{"compound": "pyrochlore Lu2V2O7", "method": "PBEsol", "magnetic moment [μB per atom]": 0.2, "expt.": "net moment = 0.176 μB/atom (at 5 K, by magnetisation measurements, on a polycrystal)"}
{"compound": "Li2CuBiS4", "space_group": "I-42m", "method": "PET-MAD-S 1.6 (machine-learned potential)", "modulus of rigidity (Hill average) [GPa]": 17.79, "Young's modulus E in the Hill approximation [GPa]": 46.93, "elastic stiffness coefficient c11 [GPa]": 60.03, "elastic stiffness coefficient c12 [GPa]": 41.80, "elastic stiffness coefficient c13 [GPa]": 33.26, "elastic stiffness coefficient c33 [GPa]": 54.67}
{"compound": "intermetallic Y2AgSn", "space_group": "Fm-3m", "method": "vdW-DF-cx", "lowest optical phonon frequency at Γ (imaginary shown as negative) [cm^-1]": 83.60}
{"compound": "InGa3AlP5 (indium gallium aluminum phosphide)", "space_group": "Imm2", "method": "r2SCAN", "E_form [eV atom⁻¹]": -0.5}
{"compound": "GaSeI", "space_group": "C2/m", "method": "r2SCAN+D3(BJ)", "remark": "without LO-TO splitting", "highest phonon wavenumber at q = 0 (without LO–TO splitting) [cm^-1]": 284}
{"compound": "TiRuAl6", "space_group": "P4/mmm", "method": "r2SCAN", "E_form [eV atom⁻¹]": -0.4}
{"compound": "BiInSb2S6", "space_group": "R3m", "method": "LDA", "average volume per atom [Å^3/atom]": 23}
{"compound": "NaK3TiS4 (sodium potassium titanium sulfide)", "space_group": "P-43m", "system": "fixed NaAg3TiS4 cell", "method": "HSE06", "calculated E_g (direct) [eV]": 2.404}